Computed values

PBEsol run on C7 Sn1 [No. 25] finished: density of states within about 0.2 eV of the Fermi level = 0.072 states/eV per atom
rev-vdW-DF2 run on Bi2 Co1 Ni1 O6 [No. 99], -2% axial strain in the [001] direction finished: density of states within about 0.2 eV of the Fermi level = 0.471 states/eV per atom, spin polarisation near the Fermi level = -39.92 %, largest spin moment on one atom = 0.753 μB, energy relative to the unstrained cell = 1.385 meV/atom, uniaxial stress, positive in tension = -1.726 GPa
r2SCAN run on Nb2 O3 Se1 [No. 156], +1.5% isotropic strain within the (0001) plane finished: density of states within about 0.2 eV of the Fermi level = 0.983 states/eV per atom
PBEsol run on rock-salt ZrN finished: density of states within about 0.2 eV of the Fermi level = 0.324 states/eV per atom, mean Fermi velocity = 10.42 10⁵ m/s, shear modulus (Hill average) = 157.9 GPa, Young's modulus (Hill average) = 396.4 GPa, elastic constant C11 = 583.4 GPa, elastic constant C12 = 113.5 GPa; vs experiment: shear modulus 153 GPa (rock salt, average shear modulus), Young's modulus 392 GPa (polycrystal, sound velocity), C11 471 GPa (295 K, neutron scattering), C12 88 GPa (295 K, neutron scattering)
PBEsol run on CsCl-type RuAl, +3% isotropic strain within the (001) plane finished: density of states within about 0.2 eV of the Fermi level = 0.786 states/eV per atom, mean Fermi velocity = 5.543 10⁵ m/s, energy relative to the unstrained cell = 24.45 meV/atom, mean in-plane stress, positive in tension = 9.715 GPa
PBEsol run on W7Ru [P-4m2] (remark: doubtful) finished: density of states within about 0.2 eV of the Fermi level = 0.686 states/eV per atom
r2SCAN run on Ni1 Se1, 2D form finished: density of states within about 0.2 eV of the Fermi level = 1.181 states/eV per atom
LDA run on Re1 S2 Se2 Ta1 [No. 187] finished: density of states within about 0.2 eV of the Fermi level = 0.706 states/eV per atom
vdW-DF-cx run on ordered Zr₀.₅Ti₀.₅N [No. 123], +3% axial strain in the [001] direction finished: density of states within about 0.2 eV of the Fermi level = 0.430 states/eV per atom, mean Fermi velocity = 7.123 10⁵ m/s, energy relative to the unstrained cell = 14.89 meV/atom, uniaxial stress, positive in tension = 14.03 GPa
AM05 run on TiW [P4/mmm] finished: density of states within about 0.2 eV of the Fermi level = 1.263 states/eV per atom, mean Fermi velocity = 3.702 10⁵ m/s, largest spin moment on one atom = 0.000 μB
PBEsol run on Nb1 Sc1 Ti6 [No. 187], [1-100]–[0001] shear strain: +3% finished: density of states within about 0.2 eV of the Fermi level = 1.124 states/eV per atom, energy relative to the unstrained cell = 1.711 meV/atom, shear stress = 1.029 GPa
PBEsol run on Hf2CO [R-3m] finished: density of states within about 0.2 eV of the Fermi level = 0.265 states/eV per atom, mean Fermi velocity = 7.230 10⁵ m/s
WC run on PtAgCuCo [Pmmm] finished: density of states within about 0.2 eV of the Fermi level = 1.303 states/eV per atom, mean Fermi velocity = 2.303 10⁵ m/s, spin polarisation near the Fermi level = -74.91 %, largest spin moment on one atom = 1.920 μB
AM05 run on Nb1 Ru4 Ti2 W1 [No. 47] finished: density of states within about 0.2 eV of the Fermi level = 0.834 states/eV per atom
PBEsol run on Si4 Ti1 W1 [No. 38] finished: density of states within about 0.2 eV of the Fermi level = 0.540 states/eV per atom
LDA run on CaCo2As2 [I4/mmm] finished: density of states within about 0.2 eV of the Fermi level = 0.651 states/eV per atom, spin polarisation near the Fermi level = 4.34 %, largest spin moment on one atom = 0.593 μB; vs experiment: ordered moment 0.37 μB (for Co, 10 K, saturation magnetisation)
PBE run on Hf1 N2 O1 Ti2 [No. 107] finished: density of states within about 0.2 eV of the Fermi level = 0.469 states/eV per atom
LDA run on Ga2 Mn1 Ti1 [No. 65], +0.75% isotropic strain within the (001) plane finished: density of states within about 0.2 eV of the Fermi level = 0.712 states/eV per atom, spin polarisation near the Fermi level = 6.93 %, largest spin moment on one atom = 2.262 μB
PBEsol run on TaOS [Pmn21] finished: density of states within about 0.2 eV of the Fermi level = 0.507 states/eV per atom
LDA+SOC run on LaInSb [I41md] finished: density of states within about 0.2 eV of the Fermi level = 0.462 states/eV per atom
PBEsol run on Sn3Ge6Si [R3m], -1% biaxial strain in the (0001) plane finished: density of states within about 0.2 eV of the Fermi level = 0.055 states/eV per atom, energy relative to the unstrained cell = 2.454 meV/atom, mean in-plane stress, positive in tension = -1.395 GPa
optB88-vdW run on Rh1 Ti2 [No. 140], using the Zr₂Rh cell parameters finished: density of states within about 0.2 eV of the Fermi level = 1.611 states/eV per atom
PBEsol run on ordered Hf₁.₅Zr₁.₅N₂ [No. 12], +3% axial strain in the [001] direction finished: density of states within about 0.2 eV of the Fermi level = 0.427 states/eV per atom
WC run on Co1 Cu1 Fe1 Pb1 [No. 216] (remark: doubtful) finished: density of states within about 0.2 eV of the Fermi level = 0.433 states/eV per atom, spin polarisation near the Fermi level = -7.60 %